Q: What does HSE06 give for Lu2CdS4 (space group Fd-3m, #227)?
A: The theoretical electronic band gap is 2.13 eV.
In the lab, it shows a band gap of 2.5 eV (powder, 300 K, optical).

Q: What does HSE06 give for Rb4SrCd4O7 (space group C2/c)?
A: The theoretical electronic band gap is 2.15 eV.

Q: What does HSE06 give for RbBiSbF7 (space group P21, #4)?
A: The theoretical electronic band gap is 5.81 eV.

Task: estimate the r2SCAN+rVV10 result for ordered Sc0.5Al0.5N (space group R3m, #160).
Answer: theoretical electronic band gap 2.87 eV

Task: estimate the r2SCAN+rVV10 result for NaTlO (space group Cm, #8).
Answer: theoretical electronic band gap 1.64 eV

Task: estimate the HSE06 result for YScV2O8 (space group I-4m2, #119).
Answer: theoretical electronic band gap 4.31 eV

Q: What does HSE06 give for Cs2CdCl2F2 (space group I4/mmm, #139)?
A: The theoretical electronic band gap is 5.35 eV.

Task: estimate the r2SCAN result for CsTl3F4 (space group R3m, #160).
Answer: theoretical electronic band gap 3.07 eV